Compound, Symmetry, System, Method, Remark, Result, experiment
spinel ZnIn₂O₄, "Fd-3m, no. 227", -, the Bethe-Salpeter equation (on r2SCAN's bands), -, S_1 exciton binding energy (BSE) 0.173 eV; singlet–triplet exchange splitting of the lowest exciton 10.2 meV; E(first non-dark singlet) − E(S_1) 152 meV, -
monoclinic Sc₅Se₇ (scandium selenide), "C2/m, no. 12", -, r2SCAN meta-GGA, -, λ_ep⟨(ħω)²⟩ with the r²SCAN functional 127 meV²; Allen-Dynes logarithmic average frequency ω_ln calculated with the r2SCAN functional 20.2 meV, -
wurtz-stannite Ag₂CdSiS₄, -, -, r2SCAN+rVV10, -, crystal density 4.60 g/cm3; decomposition energy (negative if stable) -8 meV/atom; cohesive energy of the solid 3.65 eV per atom, -
hexagonal intermetallic ThMn₂Co₃, "P6/mmm, no. 191", -, OFR2, -, crystal density 10.08 g/cm3; density of states at the Fermi level 0.88 per eV per atom, -
monoclinic Mg₂ZnS₃ (magnesium zinc sulfide), "Cc, no. 9", -, DD-RSH-CAM with spin-orbit coupling, -, "calculated smallest vertical gap relative to the band gap E_g, both from DD-RSH-CAM 0.00 eV", -
orthorhombic Ba₂La₂O₅ (barium lanthanum oxide), "Pnma, no. 62", -, Boltzmann equation in r2SCAN, -, "r2SCAN BTE coherent share of κ_lat at 300 K 39.94 %; κ_L,max/κ_L,min (r2SCAN, 300 K) 1.12; minimum over directions of the r2SCAN lattice thermal conductivity (LTC) at 300 K 1.10 W/(m K); mean relative phonon linewidth at 300 K (r2SCAN) 6.2 %; isotropic average of the lattice thermal conductivity tensor at 300 K (Boltzmann transport, r2SCAN meta-GGA) 1.17 W/(m K)", -
AlAs (aluminum arsenide), -, (110) face, r2SCAN meta-GGA, -, surface formation energy 0.86 J/m2, -
olivine-type Mn2SiS4, Pnma, -, HSEsol, -, volume per atom 19.4 Å³ per atom, volume 20.00 Å³/atom (diffraction)
Sm2MgPtO6, P21/c, (11-3) surface, r2SCAN meta-GGA, -, surface formation energy 1.70 J/m2, -
Sc3Cu2Hg4, P-6, -, r2SCAN meta-GGA, -, shear modulus μ 39 GPa; Young's modulus E 102 GPa, -
half-Heusler MgPdSb, -, (311) face, r2SCAN meta-GGA, -, surface formation energy 1.04 J/m2, -
stannite Cu₂ZnGeS₄, "I-42m, no. 121", -, HSE06 hybrid DFT, -, calculated lowest direct bandgap 1.68 eV, "band gap 2.25 eV (stannite, 300 K, direct)"
tetragonal MgCdSe₂ (magnesium cadmium selenide), "P-4m2, no. 115", -, strained cells' stresses (r2SCAN), -, longitudinal elastic constant c_l (input to AMSET) 72 GPa, -
Ba2AgInO4, P4/mbm, temperature: 300, Boltzmann equation in r2SCAN, -, mean fractional phonon linewidth at T = 300 K from r²SCAN Boltzmann transport calculations 11.56 %, -
orthorhombic TiNbB (titanium niobium boride), "Cmcm, no. 63", -, isotropic Eliashberg theory in PBEsol, -, isotropic Eliashberg T_c 4.3 K, -
monoclinic Tm₂GaSi (thulium gallium silicide), "P2₁/m, no. 11", -, r2SCAN meta-GGA, -, formation energy from the elements -0.84 eV per atom, -
cubic Cd₃BeTe₄ (cadmium beryllium telluride), "P-43m, no. 215", -, r2SCAN+rVV10, -, crystal density 5.71 g/cm3; decomposition energy (negative if stable) 30 meV/atom; cohesive energy of the solid 2.71 eV per atom, -
HfO2, Pca21, -, r2SCAN meta-GGA, -, crystal density 10.47 g/cm3; decomposition energy (negative if stable) 20 meV/atom; cohesive energy of the solid 7.80 eV per atom, "HfO2 (phase not stated): density 10.2 g/cm³, cohesive energy 7.98 eV per atom (atomization enthalpy at 298 K, from measured heats, thermochemical cycle)"
MgAgAs-type TiPtGe, -, -, evGW0, -, calculated E_g 1.25 eV, -
tetragonal Ca₇Bi₃O₂ (calcium bismuth oxide), "I4/mmm, no. 139", -, r2SCAN+rVV10, -, calculated E_g 0.00 eV, -
rhombohedral B2 O6 Sr3, "R-3c, no. 167", (10-14) face, r2SCAN meta-GGA, -, surface formation energy 0.75 J/m2, -
tetragonal intermetallic Sc₂CoAl₈, "P4/mmm, no. 123", -, G0W0@r2SCAN, -, hot-electron lifetime at 2 eV (G0W0) 9.7 fs; G0W0 electron inelastic scattering length at 2 eV 3.6 nm; G0W0 electron inelastic scattering length at 5 eV 0.8 nm; G0W0 quasiparticle lifetime of holes 2 eV below the Fermi level 6.8 fs; hot-hole inelastic mean free path λ_h at 2 eV from one-shot GW 2.2 nm, -
rhombohedral intermetallic YZr₃Al₈, "R3m, no. 160", -, r2SCAN meta-GGA, the magnetic order is undecided, maximum magnetic moment on an individual atom 0.19 μB; μ_0M 0.02 T; absolute value of the spin polarization at E_F 25 %; energy of the lowest non-ferromagnetic order relative to the ferromagnetic state 2 meV per magnetic atom, -
tetragonal Cu₂GaAlSe₄ (copper gallium aluminum selenide), "I-4, no. 82", -, HSE06 hybrid DFT, -, net spin moment 0.00 μB per atom, -